Co<sub>2</sub>Pd<sub>3</sub>Si<sub>10</sub> in I4/mmm, tetragonal, -1.6% biaxial strain parallel to (001)
functional: PBEsol
calculated band gap: 0.00 eV

TiSiC<sub>2</sub> in P3m1, trigonal
functional: HSE06
calculated band gap: 1.67 eV

8H-silicon carbide in P6<sub>3</sub>mc, hexagonal, +1.6% biaxial strain parallel to (10-10)
functional: HSE06@PBE
calculated band gap: 2.46 eV
measured: unstrained SiC (8H, P63mc): band gap = 2.86 eV (indirect, exciton gap)

In<sub>2</sub>YAl<sub>3</sub>N<sub>6</sub> in Cm, monoclinic
functional: PBEsol
calculated band gap: 1.48 eV

Li<sub>8</sub>TiGeO<sub>8</sub> in Amm2, orthorhombic, with the lattice vectors of Li<sub>8</sub>SiGeO<sub>8</sub>
functional: PBEsol0
calculated band gap: 7.10 eV

tin(IV) selenide (SnSe<sub>2</sub>), 2D sheet
functional: r2SCAN
calculated band gap: 1.14 eV

spinel cadmium gallate in Fd-3m, cubic
functional: PBE0@PBE
calculated band gap: 3.95 eV
measured: band gap = 3.5 eV (powder, diffuse reflectance)

TiTa2Co9 in P4/mmm, at 2.5 GPa
functional: PBEsol
calculated band gap: 0.00 eV

Co<sub>3</sub>ZnSi<sub>5</sub> in P3m1, trigonal, +3.6% biaxial strain parallel to (0001)
functional: PBE
calculated band gap: 0.00 eV

GaAlNP in Cm, -2% biaxial strain in the (010) plane
functional: HSE06@PBE
calculated band gap: 1.14 eV

ZnCd<sub>3</sub>Te<sub>4</sub> in P-43m, cubic
functional: r2SCAN+rVV10
calculated band gap: 1.28 eV

Li<sub>2</sub>AgCl<sub>3</sub> in Immm, orthorhombic, +2.4% biaxial strain in (100), no Poisson relaxation
functional: HSE06
calculated band gap: 4.14 eV

W<sub>4</sub>S<sub>5</sub>Se<sub>3</sub> in Pm, monoclinic, Pm site ordering, fraction of unlike pairs = 40%
functional: r2SCAN0
calculated band gap: 2.11 eV

GeBi<sub>2</sub>Sb<sub>2</sub>Se<sub>7</sub> in P3m1, trigonal, -0.5% biaxial strain parallel to (0001)
functional: LDA
remark: doubtful: the gap is so narrow that the bands may be crossed or inverted
calculated band gap: 0.08 eV

CoTe in P63/mmc, +1.5% biaxial strain in the (0001) plane
functional: PBE
calculated band gap: 0.00 eV

CaMg<sub>3</sub>H<sub>8</sub> in Immm, orthorhombic, at 3 GPa
functional: r2SCAN0
calculated band gap: 4.77 eV

NbSiC2 in Pm, +3.6% biaxial strain in the (001) plane, other dimensions held
functional: r2SCAN
calculated band gap: 0.00 eV

Ba2BiTaO6 in Amm2, on the lattice of Pb2BiTaO6
functional: r2SCAN+rVV10
calculated band gap: 1.03 eV
measured: Ba2BiTaO6 (R-3): band gap = 3.2 eV (film, 40 nm, optical absorption)

GeSiO<sub>4</sub> in Cmmm, orthorhombic
functional: r2SCAN
calculated band gap: 4.16 eV

Y<sub>3</sub>InN<sub>4</sub> in I4/mmm, tetragonal
functional: optB86b-vdW
calculated band gap: 0.90 eV

3R-gallium(II) selenide
functional: PBEsol0
calculated band gap: 2.06 eV
measured: band gap = 2.0 eV

CaTl<sub>2</sub>Si<sub>2</sub> in P4mm, tetragonal, +0.5% biaxial strain parallel to (110)
functional: PBE
calculated band gap: 0.00 eV

Li<sub>2</sub>TaSbO<sub>6</sub> in R-3, rhombohedral
functional: PBEsol
calculated band gap: 3.05 eV

TaMoSe<sub>2</sub>Te<sub>2</sub> in P3m1, trigonal
functional: PBE
calculated band gap: 0.00 eV